Calculated properties

crystal, symmetry, theory, remark, result, observed
ZnCr4AsS4, P3m1, r2SCAN meta-GGA, the magnetic order is undecided, largest site-resolved magnetic moment 3.54 μB; spontaneous magnetization 0.00 T; modulus of the electron spin polarization P(EF) 0.00 %, -
CrB2, R-3m, r2SCAN meta-GGA, the magnetic order is undecided, largest site-resolved magnetic moment 0.27 μB; spontaneous magnetization 0.00 T; modulus of the electron spin polarization P(EF) 0.00 %; energy of the lowest non-ferromagnetic order relative to the ferromagnetic state -1 meV per magnetic atom, "CrB2 (hexagonal C32 (AlB2-type), P6/mmm): ordered moment = 0.5 μB (single crystal, for Cr, neutron scattering)"
Hf2NiRu, Fm-3m, r2SCAN meta-GGA, -, largest site-resolved magnetic moment 0.49 μB; spontaneous magnetization 0.00 T; modulus of the electron spin polarization P(EF) 0.00 %; energy of the lowest non-ferromagnetic order relative to the ferromagnetic state -14.8 meV per magnetic atom, -
Sc₃MnO, Pm3̄m, r2SCAN meta-GGA, -, largest site-resolved magnetic moment 4.35 μB; spontaneous magnetization 0.51 T; modulus of the electron spin polarization P(EF) 66 %; energy of the lowest non-ferromagnetic order relative to the ferromagnetic state 123 meV per magnetic atom, -
ZnCr4Se3S, P-31m, r2SCAN meta-GGA, the magnetic order is undecided, largest site-resolved magnetic moment 3.67 μB; spontaneous magnetization 0.00 T; modulus of the electron spin polarization P(EF) 0.00 %, -
VW₂Co, P4/mmm, DFT (PBEsol), -, largest site-resolved magnetic moment 1.15 μB; spontaneous magnetization 0.00 T; modulus of the electron spin polarization P(EF) 0.00 %; energy of the lowest non-ferromagnetic order relative to the ferromagnetic state -36 meV per magnetic atom, -
TiV, Pm-3m, r2SCAN meta-GGA, -, largest site-resolved magnetic moment 2.21 μB; spontaneous magnetization 0.00 T; modulus of the electron spin polarization P(EF) 0.00 %; energy of the lowest non-ferromagnetic order relative to the ferromagnetic state -285 meV per magnetic atom, -
Ti₃In, Pm3̄m, r2SCAN meta-GGA, -, largest site-resolved magnetic moment 1.25 μB; spontaneous magnetization 0.72 T; modulus of the electron spin polarization P(EF) 27 %; energy of the lowest non-ferromagnetic order relative to the ferromagnetic state 22 meV per magnetic atom, -
Cr5B6, Cmmm, r2SCAN meta-GGA, -, largest site-resolved magnetic moment 1.64 μB; spontaneous magnetization 0.00 T; modulus of the electron spin polarization P(EF) 0.00 %; energy of the lowest non-ferromagnetic order relative to the ferromagnetic state -65 meV per magnetic atom, -
W₂Mn₃Ge, P6₃/mmc, r2SCAN meta-GGA, -, largest site-resolved magnetic moment 2.49 μB; spontaneous magnetization 0.00 T; modulus of the electron spin polarization P(EF) 0.00 %; energy of the lowest non-ferromagnetic order relative to the ferromagnetic state -24.9 meV per magnetic atom, -
Mn₄Fe₁₀AlB₄, P4̄2m, r2SCAN meta-GGA, -, largest site-resolved magnetic moment 2.83 μB; spontaneous magnetization 2.00 T; modulus of the electron spin polarization P(EF) 24 %; energy of the lowest non-ferromagnetic order relative to the ferromagnetic state 7 meV per magnetic atom, -
Ni₃Pd, I4/mmm, r2SCAN meta-GGA, -, largest site-resolved magnetic moment 0.88 μB; spontaneous magnetization 0.67 T; modulus of the electron spin polarization P(EF) 78 %; energy of the lowest non-ferromagnetic order relative to the ferromagnetic state 85 meV per magnetic atom, "Ni0.75Pd0.25 (alloy, Fm-3m): saturation moment per atom = 0.59 μB"
HfFeSb, F4̄3m, r2SCAN meta-GGA, -, largest site-resolved magnetic moment 1.52 μB; spontaneous magnetization 0.20 T; modulus of the electron spin polarization P(EF) 100 %; energy of the lowest non-ferromagnetic order relative to the ferromagnetic state 23 meV per magnetic atom, -
Zn₂Cr₇Se₃S₆, P3̄1m, r2SCAN meta-GGA, the magnetic order is undecided, largest site-resolved magnetic moment 3.49 μB; spontaneous magnetization 0.00 T; modulus of the electron spin polarization P(EF) 0.00 %, -
La₂O₂Br, I4/mmm, r2SCAN+rVV10, the magnetic order is undecided, largest site-resolved magnetic moment 0.11 μB; spontaneous magnetization 0.11 T, -
Ta₈CoSi₃, P4/nnc, r2SCAN meta-GGA, the magnetic order is undecided, largest site-resolved magnetic moment 0.56 μB; spontaneous magnetization 0.00 T; modulus of the electron spin polarization P(EF) 0.00 %; energy of the lowest non-ferromagnetic order relative to the ferromagnetic state -3 meV per magnetic atom, -